Calculated properties

a learned potential, Reuss's bound at 300 K, on a structure that the potential relaxed and DFT didn't gives HoNbO4 (C2/c) a bulk modulus in the Reuss approximation at 300 K computed with a machine-learned force field of 154.5 GPa. When it is measured, the bulk modulus is 185 GPa (fergusonite, monoclinic, 300 K, high-pressure powder XRD). DFT (r2SCAN) predicts that B3N3P4Se2 (#143) has a calculated Kane energy EP of the lowest direct interband transition of 0.02 eV. DFT (r2SCAN) gives ZrAs (P63/mmc) a mass per unit volume of 6.74 g/cm^3, a signed distance to the hull of all other phases (positive above) of 34 meV per atom, a cohesive energy per atom of 5.58 eV atom⁻¹ and a N(EF) of 0.46 per eV per atom. r²SCAN+rVV10 gives KMo4S8 (#2) a signed spin polarisation of the current (majority +, minority −) of 0.0 %, a Fermi velocity (RMS average) of 3.48 10⁵ m/s, a minimum plasma frequency over all directions of 0.10 eV, a ρλ product of 82.3 10⁻¹⁶ Ω m², a resistivity–mean free path product along the most favorable axis of 28.7 10⁻¹⁶ Ω m² and a largest principal plasma frequency of 2.48 eV.